| Compound | Space group | Functional | Result | experimental value |
|---|---|---|---|---|
| TiLaAgO4 | I4mm | GW (G₀W₀@PBEsol) | calculated band gap 3.2 eV | - |
| HgMnCs2F6 | I4/mmm | PBE+U | E_f -2.6 eV per atom | - |
| YGaIn2N4 | I-4 | GGA-PBEsol | theoretical density 6.191 g/cm^3; mean distance to the closest neighbouring atom 2.053 angstrom; lattice parameter along the a axis 4.914 angstrom; c 9.868 angstrom; average Y-site bond length (4 nearest neighbors) 2.224 angstrom | - |
| rutile SnO2 | - | optB88-vdW | atomic volume 13 A^3/atom | volume 11.92 Å³/atom (diffraction) |